PBEsol run on ordered Ta₀.₅Nb₀.₅WC₂ (P3m1, #156), Bi_{Nb} defect, 1/4 substitution finished: lattice parameter a = 3.112 Å, lattice parameter c = 10.63 Å, mean distance between the dopant and its 6 nearest neighbours = 2.406 Å, volumetric strain based on volume per atom = 3.060 %
PBE run on ordered Cs₂Hg₀.₅Cd₀.₅Te (R3̄m, #166), biaxial ε∥ = -2% in (0001) ∥ {111}_cubic finished: lattice parameter a = 6.330 Å, lattice parameter c = 31.90 Å
PBE run on SnC (R3m, #160), B_{C} defect (site 2 of 5), x_B = 20% finished: lattice parameter a = 3.601 Å, lattice parameter c = 45.07 Å, mean distance between the dopant and its 4 nearest neighbours = 2.279 Å, volumetric strain based on volume per atom = 2.665 %
PBEsol run on ordered In₀.₅Al₀.₅P (P3m1, #156) finished: lattice parameter a = 3.999 Å, lattice parameter c = 6.583 Å, volumetric mass density = 3.711 g/cm³, nearest-neighbor distance averaged over all atoms = 2.412 Å, min. internuclear distance = 2.367 Å
LDA run on SnSi₅ (C2/m, #12), Sb_{Sn} defect, 1/6 substitution finished: lattice parameter a = 13.09 Å, cell parameter along the b axis = 3.937 Å, lattice parameter c = 11.21 Å, mean distance between the dopant and its 4 nearest neighbours = 2.569 Å, volumetric strain based on volume per atom = -0.274 %
PBEsol run on BaZn₂Sn₂, slab cut parallel to the (100) plane, ≈7-Å-thick layer finished: lattice parameter a = 4.723 Å, cell parameter along the b axis = 11.07 Å, nearest-neighbor distance averaged over all atoms = 2.883 Å, geometric thickness (center to center of the outermost atoms) = 5.104 Å
PBE+D3(BJ) run on WSeS (P3m1, #156) finished: lattice parameter a = 3.219 Å, lattice parameter c = 18.64 Å
PBEsol run on alpha-Si₃N₄, C_{N} defect (site 2 of 4), 1/16 substitution finished: lattice parameter a = 7.865 Å, lattice parameter c = 5.570 Å, mean distance between the dopant and its 3 nearest neighbours = 1.815 Å, volumetric strain based on volume per atom = 1.147 %
PBEsol run on wurtzite AlP (P6₃mc, #186), Sb_{P} defect, 1/18 substitution finished: lattice parameter a = 3.890 Å, lattice parameter c = 6.389 Å, mean distance between the dopant and its 4 nearest neighbours = 2.580 Å, volumetric strain based on volume per atom = 1.943 %
PBE run on ordered Cd₀.₅Zn₀.₅S (P3m1, #156) finished: lattice parameter a = 4.009 Å, lattice parameter c = 26.50 Å
rev-vdW-DF2 run on PtPdSe3S (P21) finished: lattice parameter a = 5.709 Å, cell parameter along the b axis = 7.838 Å, lattice parameter c = 5.816 Å
PBEsol run on WZ AlAs finished: lattice parameter a = 4.008 Å, lattice parameter c = 6.587 Å, volumetric mass density = 3.692 g/cm³, nearest-neighbor distance averaged over all atoms = 2.457 Å, average nearest-neighbor distance around As (CN = 4) = 2.460 Å; vs measured: AlAs (F-43m): density 3.73 g/cm³ (300 K)
PBEsol run on MgCuAs (P4/nmm, #129), Se_{As} defect, 1/8 substitution finished: lattice parameter a = 3.953 Å, lattice parameter c = 6.318 Å, mean distance between the dopant and its 9 nearest neighbours = 2.773 Å, volumetric strain based on volume per atom = 1.145 %
PBEsol run on Zn (Cmcm, #63) finished: lattice parameter a = 2.598 Å, cell parameter along the b axis = 4.519 Å, lattice parameter c = 4.846 Å, volumetric mass density = 7.631 g/cm³, nearest-neighbor distance averaged over all atoms = 2.598 Å, average nearest-neighbor distance around Zn (CN = 12) = 2.728 Å; vs measured: Zn (hexagonal close-packed, P63/mmc): density 7.14 g/cm³
PBE run on In₂S₃, 2D sheet finished: lattice parameter a = 3.844 Å, nearest-neighbor distance averaged over all atoms = 2.602 Å, geometric thickness (center to center of the outermost atoms) = 6.066 Å, average nearest-neighbor distance around S (CN = 3) = 2.645 Å
PBEsol run on wurtzite GaN (P63mc) finished: lattice parameter a = 3.183 Å, lattice parameter c = 5.185 Å, volumetric mass density = 6.114 g/cm³, nearest-neighbor distance averaged over all atoms = 1.946 Å, average nearest-neighbor distance around N (CN = 4) = 1.947 Å; vs measured: a = 3.189, c = 5.186 Å (wurtzite, quoted experimental value), density 6.1 g/cm³ (298 K)